Calculations on monoclinic V(OH)Cl·2H₂O (space group No. 8) with r2SCAN+rVV10 yield a volume of 9.4 Å^3/atom.

With HSE06, we obtain for Si7B6O23 (space group Ima2) a volume of 24.5 Å^3/atom.

Calculations on tetragonal Cr1 F6 Rb1 Sc1 (space group No. 99) with r2SCAN+U yield a volume of 16.3 Å^3/atom.

With r2SCAN+U, we obtain for tetragonal Co1 Cu1 F6 (space group No. 87) a volume of 12.7 Å^3/atom.

With r2SCANh, we obtain for trigonal H3 La2 N1 (space group No. 164) a volume of 13.2 Å^3/atom.

With r2SCAN+rVV10, we obtain for tetragonal O5 Rb4 Tl4 Zn1 (space group No. 82) a volume of 24.8 Å^3/atom.

With r2SCAN+U, we obtain for cubic Ar2 Bi1 F6 Mo1 (space group No. 225) a volume of 16.7 Å^3/atom.

With r2SCAN0, we obtain for hexagonal Be3 F9 K1 Mg1 (space group No. 188) a volume of 12.4 Å^3/atom.

Calculations on Ba2CrOsO6 (space group P63mc) with PBE+U yield a volume of 13.8 Å^3/atom.

With r2SCAN+rVV10, we obtain for hexagonal C2 Ta1 W1 (space group No. 194) a volume of 10.9 Å^3/atom.

With r2SCAN+rVV10, we obtain for orthorhombic K3 La2 Sb3 (space group No. 63) a volume of 42.3 Å^3/atom.

Calculations on ZrPtGa (space group Pnma) with PBE yield a volume of 17.9 Å^3/atom.

With r2SCAN, we obtain for tetragonal Cd5 Gd1 Rh4 (space group No. 83) a volume of 17.8 Å^3/atom.

Calculations on rhombohedral Al3 Co3 Fe1 Ni1 (space group No. 166) with r2SCAN yield a volume of 11.5 Å^3/atom.

With r2SCAN+rVV10, we obtain for orthorhombic Mn4 Rh3 Te4 (space group No. 38) a volume of 20.2 Å^3/atom.

With PBE, we obtain for cubic Ga1 Li2 Rh1 (space group No. 216) a volume of 13.5 Å^3/atom. When it is measured, the volume is 13.72 Å³/atom (diffraction).